At the DFT-r2SCAN level, Cu2Al3 (space group P-3m1) shows a cell length a of 4.102 Å and a lattice constant c of 4.991 Å. In the lab, it shows a = 4.106, c = 5.094 Å (powder). At the DFT-PBEsol level, O-site N in rutile-type SiO2 (6.25% N-doped, under +1% (001) epitaxial strain) shows a cell length a of 4.236 Å, a lattice constant c of 2.679 Å, a mean distance between the dopant and its 3 nearest neighbours of 1.809 Å and a relative change in mean atomic volume of 0.519 %. At the DFT-PBE level, Pd substituting for Co in RhCo (space group P-6m2) (12.5% Pd) shows a cell length a of 2.670 Å, a lattice constant c of 4.252 Å, a mean distance between the dopant and its 12 nearest neighbours of 2.689 Å and a relative change in mean atomic volume of 2.022 %. At the DFT-PBE level, ordered Ga0.5Al0.5Sb (space group P3m1) shows a cell length a of 4.389 Å, a lattice constant c of 7.222 Å, a crystal density of 4.690 g/cc, a mean nearest-neighbour distance of 2.691 Å and a separation of the closest pair of atoms of 2.690 Å. At the DFT-r2SCAN level, ordered Sn0.3125Ge0.6875 (space group Pmm2) shows a cell length a of 4.210 Å, a lattice parameter b of 16.86 Å and a lattice constant c of 5.971 Å. At the DFT-PBE level, BaPbS2O8 (space group Pmc21) shows a cell length a of 5.564 Å, a lattice parameter b of 7.203 Å, a lattice constant c of 8.792 Å, a crystal density of 5.057 g/cc, a mean nearest-neighbour distance of 1.685 Å and an average distance between Ba and its 10 nearest neighbours of 2.887 Å. At the DFT-PBE level, LaBeSbO (space group P4/nmm) shows a cell length a of 4.120 Å and a lattice constant c of 9.429 Å. According to DFT-PBE, a 2D slab of ordered GaTe0.5S0.5 has a cell length a of 3.896 Å, a mean nearest-neighbour distance of 2.498 Å, a z_max − z_min of the atomic positions of 4.799 Å and an average distance between S and its 3 nearest neighbours of 2.444 Å. According to DFT-PBEsol, Na-site Sr in NaScO2 (space group R-3m) ((0001)-oriented, in-plane biaxial strain of +4.5%, 1 of 7 sites doped) has a cell length a of 3.292 Å, a lattice constant c of 16.12 Å, a mean distance between the dopant and its 6 nearest neighbours of 2.487 Å and a relative change in mean atomic volume of 1.435 %. According to DFT-PBEsol, ordered Sc0.5In0.5N (space group C2/m) has a cell length a of 14.11 Å, a lattice parameter b of 3.248 Å, a lattice constant c of 6.407 Å, a crystal density of 6.558 g/cc, a mean nearest-neighbour distance of 2.247 Å and a conventional-cell β of 103.6 degrees. At the DFT-r2SCAN level, YNbO4 (space group P21) shows a cell length a of 5.196 Å, a lattice parameter b of 5.193 Å and a lattice constant c of 5.380 Å. According to DFT-PBE, N substituting for O in LiBiO3 (space group R-3c) (16.7% N) has a cell length a of 5.502 Å, a lattice constant c of 14.51 Å, a mean distance between the dopant and its 3 nearest neighbours of 2.175 Å and a relative change in mean atomic volume of 2.201 %. At the DFT-PBE level, TaWN2 (space group Imm2) shows a cell length a of 2.922 Å, a lattice parameter b of 5.772 Å, a lattice constant c of 5.037 Å, a crystal density of 15.36 g/cc, a mean nearest-neighbour distance of 2.205 Å and a separation of the closest pair of atoms of 2.203 Å. At the DFT-PBEsol level, Sb2O5 (space group Cmcm) shows a cell length a of 3.975 Å, a lattice parameter b of 10.15 Å, a lattice constant c of 9.701 Å, a crystal density of 5.490 g/cc, a mean nearest-neighbour distance of 1.986 Å and an average distance between Sb and its 6 nearest neighbours of 2.020 Å. Experiment gives Sb2O5 (C2/c) a density of 6.7 g/cm³. According to PBE+D3(BJ), SnO (space group Pmn21) (remark: doubtful) has a cell length a of 3.358 Å, a lattice parameter b of 5.728 Å and a lattice constant c of 3.874 Å. According to DFT-PBEsol, TiWNi2 (space group P4/mmm) has a cell length a of 2.632 Å, a lattice constant c of 7.420 Å, a crystal density of 11.27 g/cc, a mean nearest-neighbour distance of 2.624 Å and a separation of the closest pair of atoms of 2.621 Å. According to DFT-PBE, HfO2 (space group Pca21) has a cell length a of 5.268 Å, a lattice parameter b of 5.048 Å, a lattice constant c of 5.079 Å, a crystal density of 10.35 g/cc, a mean nearest-neighbour distance of 2.068 Å and a separation of the closest pair of atoms of 2.039 Å. Measurements on HfO2 (tetragonal, P42/nmc) find a density of 10010 kg/m³. At the DFT-PBEsol level, FeCoNi (space group I4mm) shows a cell length a of 2.454 Å and a lattice constant c of 10.63 Å. According to DFT-PBEsol, Co3S4 (space group I41/amd) has a cell length a of 6.469 Å and a lattice constant c of 9.148 Å. According to DFT-r2SCAN, Al-site Si (site 2 of 3) in Ga4Al3As7 (space group R3m) (substitution level 1/9) has a cell length a of 4.018 Å, a lattice constant c of 68.60 Å, a mean distance between the dopant and its 4 nearest neighbours of 2.406 Å and a relative change in mean atomic volume of 0.034 %. At the DFT-r2SCAN level, Sn2Pb3SSe4 (space group Cm) shows a cell length a of 13.57 Å, a lattice parameter b of 6.078 Å, a lattice constant c of 9.602 Å and a conventional-cell β of 134.0 degrees. At the DFT-PBE level, Ga-site Si in InGaAl2O6 (space group R3) (substitution level 1/4) shows a cell length a of 5.069 Å, a lattice constant c of 13.63 Å, a mean distance between the dopant and its 6 nearest neighbours of 1.838 Å and a relative change in mean atomic volume of -0.171 %. At the DFT-PBE level, NaLiCu2O4 (space group P-1) shows a cell length a of 3.441 Å, a lattice parameter b of 5.173 Å and a lattice constant c of 5.248 Å. According to DFT-PBEsol, Sn-site Bi in yuanjiangite (AuSn) (substitution level 1/16) has a cell length a of 4.353 Å, a lattice constant c of 5.541 Å, a mean distance between the dopant and its 6 nearest neighbours of 2.944 Å and a relative change in mean atomic volume of 0.932 %. According to r2SCAN+D3(BJ), Se-site As (site 2 of 2) in MoSSe (space group P-6m2) (substitution level 1/12) has a cell length a of 3.234 Å, a lattice constant c of 25.20 Å, a mean distance between the dopant and its 3 nearest neighbours of 2.521 Å and a relative change in mean atomic volume of -0.475 %. At the DFT-r2SCAN level, Ni-site Ge in PtNiCuAl3 (space group R3m) (substitution level 1/4) shows a cell length a of 4.059 Å, a lattice constant c of 20.13 Å, a mean distance between the dopant and its 10 nearest neighbours of 2.745 Å and a relative change in mean atomic volume of 1.135 %. According to DFT-r2SCAN, Ti-site Mn in ZrTi2N3 (space group Immm) (doped with 25% manganese) has a cell length a of 3.104 Å, a lattice parameter b of 4.406 Å, a lattice constant c of 9.306 Å, a mean distance between the dopant and its 6 nearest neighbours of 2.230 Å and a relative change in mean atomic volume of 1.412 %. According to DFT-PBEsol, MnP-type NiSi (space group Pnma) has a cell length a of 5.130 Å, a lattice parameter b of 3.330 Å, a lattice constant c of 5.537 Å, a crystal density of 6.093 g/cc, a mean nearest-neighbour distance of 2.265 Å and a separation of the closest pair of atoms of 2.265 Å. Experiment gives it a = 5.173, b = 3.338, c = 5.605 Å (diffraction, on the paper's own axes) and a density of 5.97 g/cm³ (orthorhombic, calculated from X-ray lattice constants). At the r2SCAN+D3(BJ) level, TiPtSe2Te2 (space group Cm) shows a cell length a of 13.72 Å, a lattice parameter b of 3.741 Å, a lattice constant c of 6.303 Å, a crystal density of 7.546 g/cc, a mean nearest-neighbour distance of 2.542 Å and a conventional-cell β of 116.8 degrees. At the DFT-PBEsol level, B substituting for Si (next to 4 N) in La2Si3N4O3 (space group P-421m) (16.7% B) shows a cell length a of 7.662 Å, a lattice constant c of 5.108 Å, a mean distance between the dopant and its 4 nearest neighbours of 1.591 Å and a relative change in mean atomic volume of -2.562 %. At the r2SCAN+rVV10 level, S-site Te (site 2 of 4) in NbW2SnS8 (space group P-6m2) (substitution level 1/24) shows a cell length a of 3.322 Å, a lattice constant c of 25.02 Å, a mean distance between the dopant and its 3 nearest neighbours of 2.791 Å and a relative change in mean atomic volume of 2.163 %. According to DFT (LDA), rhombohedral LaAlO3 (space group R-3c) has a cell length a of 5.309 Å, a lattice constant c of 12.95 Å, a crystal density of 6.742 g/cc, a mean nearest-neighbour distance of 2.002 Å and an average distance between La and its 12 nearest neighbours of 2.654 Å. Experiment gives it a = 3.78 Å (perovskite) and a density of 6.532 g/cm³ (perovskite, from unit-cell volume).